Compound; Symmetry; System; Functional; Remark; Result; expt.
VCr2; P21/m, No. 11; -; rMS-RPBEl; -; density of states within about 0.2 eV of the Fermi level 0.612 states/eV per atom; -
Li2SiWO6; R3, No. 146; -; PET-OMat-S (machine-learned potential); without LO-TO splitting; highest zone-center phonon 791 cm⁻¹; -
iridium diselenide; P42/mnm, No. 136; -; HSE06; -; calculated band gap 0.00 eV; IrSe2 (orthorhombic, Pnma): optical gap = 1.0 eV (polycrystal, p-type, approximate value)
WNi3; P63/mmc, No. 194; (11-20)-plane biaxial strain: +1.2%; MEAM (force field); -; volume 11.9 Å³ per atom; -
cadmium bromide; -; two-dimensional (2D) nanosheet, -1% in-plane uniaxial strain perpendicular to the shortest lattice vector; MACE-MPA-0+D3(BJ) (machine-learned potential); without LO-TO splitting; highest zone-center phonon 177 cm⁻¹; -
NbCoCu4; F-43m; -3% biaxial strain in the (001) plane; HSE06; -; "energy relative to the unstrained cell 24.05 meV/atom; mean in-plane stress, positive in tension -10.95 GPa"; -
Ca2AlTaO6; Fm-3m; on the lattice of Sr2AlTaO6; PBEsol; doubtful; hole mass (harmonic mean over directions) 1.149 m_e; -
Li2MnSnSe4; I-4; +3% biaxial strain in the (110) plane; r2SCAN; doubtful; electron effective mass 0.55 electron masses; -
BaCa2Zn2CdSn; R3m; -; r2SCAN; -; bulk modulus 32 GPa; -
BaZrSn2O7; C2; -; HSE06; -; mean distance from the Sn site to its 4 nearest neighbours 1.950 Å; -
C6H11NO5; P1; at 4 GPa; HSE06+D3; -; volume 7.0 Å³ per atom; C6H11NO5 (P1) at ambient pressure: volume = 8.15 Å³/atom (150 K, diffraction)
C6H10O3; P32, No. 145; at a pressure of 4 GPa; HSE06+D3(BJ); -; calculated smallest direct gap 6.201 eV; -
RbLiH2Br2Cl2; C2, No. 5; C2 configuration, 44% heteroatomic pairs; PET-MAD-S 1.6 (machine-learned potential); doubtful: it relaxed to a cell whose proportions differ from the given one's by over 8%; volume 25.5 Å³ per atom; -
BaYCu2Ga2; P-3m1, No. 164; -; r2SCAN; -; volume 22.8 Å³ per atom; -
GaAl3As2P2; Pm, No. 6; under uniaxial strain of -3% in the [010] direction; SevenNet-0+D3(BJ) (machine-learned potential); -; "energy relative to the unstrained cell 5.229 meV/atom; uniaxial stress, positive in tension -2.548 GPa"; -
CaCo2Sn7; I4/mmm, No. 139; -; PBEsol; without LO-TO splitting; highest zone-center phonon 204 cm⁻¹; -